Calculated properties

WC gives monoclinic FeVSi2 (P21, No. 4) (remark: doubtful: it includes the strain energy of another functional's geometry) a formation energy of -0.48 eV per atom.
CHGNet 0.3.0 (machine-learned potential) gives orthorhombic SnWO5 (Pmm2, No. 25) a volume of 13.2 Å³ per atom.
SevenNet-0 (machine-learned potential) gives orthorhombic BaPbTi2O6 (Pmm2, No. 25) a volume of 13.2 Å³ per atom.
r2SCAN gives tetragonal PtAl2 (I4/mmm, No. 139) ((001) plane strained biaxially by -1%) (remark: without LO-TO splitting) a highest zone-center phonon frequency of 441 cm⁻¹.
HSE06@PBE gives NaYZr2O6 (Amm2) a calculated smallest direct gap of 5.390 eV.
PBEsol predicts that monoclinic TiSiO4 (P2, No. 3) (remark: doubtful) has a hole mass (harmonic mean over directions) of 2.161 m_e.
PBEsol predicts that monoclinic TiV3Co4Si4 (Pm, No. 6) (-1.6% strain applied along the [100] axis) has a longest distance from Si to its first shell of neighbours of 2.574 Å and a mean transverse strain of 0.475 %.
SevenNet-0 (machine-learned potential) predicts that hexagonal BeGa2P2S (P-6m2, No. 187) has a formation energy of -0.09 eV per atom.
SevenNet-l3i5+D3(BJ) (machine-learned potential) predicts that trigonal LaLuO3 (P3m1, No. 156) has a formation energy of -3.57 eV per atom.
SevenNet-l3i5 (machine-learned potential) predicts that orthorhombic CaPbHf2O6 (Pmm2, No. 25) has a lowest optical phonon at the zone centre (negative if imaginary) of 33.31 cm⁻¹.
PBE predicts that LiV2O4 spinel (initial structure: Imma) has a formation energy of -2.35 eV per atom.
PBEsol predicts that trigonal K3B2Nb3O12 (P31m, No. 157) ((0001) plane strained biaxially by +1.6%) has a volume of 13.4 Å³ per atom. Measurements on unstrained K3B2Nb3O12 (P31m) find a volume of 13.16 Å³/atom (diffraction).